Within r2SCAN, Ag8AuF6 (P-3) is found to have a volume of 15.5 Å³/atom. CrTi2S4 (C2/m) was studied in r2SCAN, where its mean Bader basin volume (Cr) equals 10.2 Å³, its mean Bader basin volume (Ti) equals 9.3 Å³ and its mean Bader basin volume (S) equals 22.6 Å³. Within r2SCAN, Heusler Ni2MnSn (Fm-3m) (remark: metallic, and in good metals electrons carry most of the heat) is found to have a bulk over shear modulus of 3.30, a longitudinal sound speed of 4.93 km/s, a transverse sound speed of 2.29 km/s, a mean sound speed of 2.58 km/s, a Debye temperature of 321 K and a minimum lattice thermal conductivity of 0.93 W/(m K). Within r²SCAN+rVV10, K2YCrSe4 (P2/m) is found to have a band centre from the valence band top (filled shells, Se 4p) of -1.98 eV. Within r2SCAN, Ti3SnCN (P-3m1) is found to have a mean Bader charge (Ti) of 1.58 e, a mean Bader charge (Sn) of -0.89 e, a mean Bader charge (C) of -1.96 e and a mean Bader charge (N) of -1.88 e. CoPd2 intermetallic (C2/m) was studied in r2SCAN, where its states at the Fermi level per eV per atom of its element (Co 3d) equals 0.91 and its states at the Fermi level per eV per atom of its element (Pd 4d) equals 0.45. Within r2SCAN, MnRh2Ga3 intermetallic (P4/mmm) is found to have a mean Bader charge (Mn) of 0.29 e, a mean Bader charge (Rh) of -0.69 e and a mean Bader charge (Ga) of 0.36 e. the chromium zirconium oxide Cr2ZrO7 (Pnnm) was studied in r²SCAN+U, where its volume equals 18.3 Å³/atom. CaMgIrSn (Cmc21) was studied in r2SCAN, where its bulk modulus equals 69 GPa. Within r²SCAN+rVV10, La2Cl5 (P21/m) is found to have a distance to the next valence band of its spin of 0.00 eV. Within r2SCAN, the cerium promethium samarium nitride CePm2Sm3N6 (C2/m) is found to have a volume of 16.2 Å³/atom. Hf2V3Al intermetallic (R-3m) was studied in r2SCAN, where its magnetic moment equals 0.00 μB/atom. Within HSE06, γ-manganese dioxide (C2/m) is found to have a sizes of the largest moments within atomic spheres (Mn) of 2.62 μB. In experiments on MnO2 (rutile, P42/mnm), the ordered moment is 2.34 μB (for Mn, neutron scattering). CoSbS3 (Pnma) was studied in r²SCAN shifted to the HSE06 gap, where its refractive index at 589 nm (along a) equals 4.76, its refractive index at 589 nm (along b) equals 5.07 and its refractive index at 589 nm (along c) equals 5.36. Within r2SCAN, the scandium copper gold carbide Sc4CuAuC2 (P-6m2) is found to have a states at the Fermi level per eV per atom of its element (Sc 3d) of 0.70, a states at the Fermi level per eV per atom of its element (Cu 3d) of 0.064, a states at the Fermi level per eV per atom of its element (Au 5d) of 0.042 and a states at the Fermi level per eV per atom of its element (C 2p) of 0.11. Within r²SCAN+rVV10, CsErSiS4 (P2_12_12_1) is found to have an elastic constant (C11) of 61.9 GPa, an elastic constant (C12) of 16.7 GPa, an elastic constant (C13) of 10.8 GPa, an elastic constant (C22) of 79.2 GPa, an elastic constant (C23) of 11.6 GPa and an elastic constant (C33) of 52.3 GPa. Within r2SCAN, WCr2 (Fd-3m) is found to have a formation energy of 0.27 eV/atom. Within r2SCAN, the strontium bismuth zirconium oxide Sr2BiZrO6 (P2_1/c) is found to have a unscreened plasma energy of free electrons of 2.31 eV, a lowest plasmon of 1.01 eV, an interband onset of 2.11 eV, a width of clear window above plasmon of 1.10 eV, a sunlight absorbed by an opaque piece of 79 % and a daylight through a 10 nm film of 70 %. BaPdIrO6 (P312) was studied in r2SCAN, where its theoretical band gap equals 0.60 eV. Within HSE06, SrB2C2 (I4/mcm) is found to have a theoretical band gap of 0.86 eV. Au2RhIn intermetallic (I-4m2) was studied in r2SCAN, where its states at the Fermi level equals 0.30 per eV per atom. Within r²SCAN+rVV10, the silver scandium aluminum selenide Ag2ScAlSe4 (Pmn2_1) is found to have a volume of 25.6 Å³/atom. La3Ni2Ag4 intermetallic (C2/m) was studied in r2SCAN, where its unscreened plasma energy of free electrons equals 3.31 eV, its least unscreened plasma energy over polarisations equals 3.03 eV, its lowest plasmon equals 10.61 eV, its plasmonic quality −ε1/ε2 at 633 nm equals 0.29, its sunlight absorbed by an opaque piece equals 40 % and its daylight through a 10 nm film equals 29 %. the niobium vanadium oxide NbVO5 (P2_1/c) was studied in r²SCAN with spin–orbit coupling, where its valence spin splitting equals 0.00 meV, its valence spin splitting coefficient α equals 0.00 eV Å, its conduction spin splitting equals 0.00 meV and its conduction spin splitting coefficient α equals 0.00 eV Å.